{"formula": "orthorhombic NaTl₃Nb₄O₉(PO₄)₂", "sg": "Ama2", "xc": "DFT-r2SCAN", "mean atomic volume [A^3/atom]": 14.4, "expt.": "volume 14.33 Å³/atom (293 K, diffraction)"}
{"formula": "Li2PuPN", "sg": "I4/mcm", "xc": "DFT-r2SCAN", "mean atomic volume [A^3/atom]": 14.9}
{"formula": "monoclinic Ca₂FePdO₆", "sg": "C2/m", "xc": "r2SCAN+U", "mean atomic volume [A^3/atom]": 11.2}
{"formula": "La6Sn2CO", "sg": "Fm-3m", "xc": "DFT-r2SCAN", "mean atomic volume [A^3/atom]": 27.1}
{"formula": "orthorhombic SrAg₅Te₄", "sg": "Immm", "xc": "r2SCAN+rVV10", "mean atomic volume [A^3/atom]": 27.5}
{"formula": "rhombohedral Hf₄Zr", "sg": "R3̄m", "xc": "DFT-r2SCAN", "mean atomic volume [A^3/atom]": 22.6}
{"formula": "tetragonal BaAgInGe₂", "sg": "I4̄m2", "xc": "DFT-r2SCAN", "mean atomic volume [A^3/atom]": 24.6}
{"formula": "tetragonal ZrCrSi", "sg": "I4/mmm", "xc": "DFT-r2SCAN", "mean atomic volume [A^3/atom]": 16.6}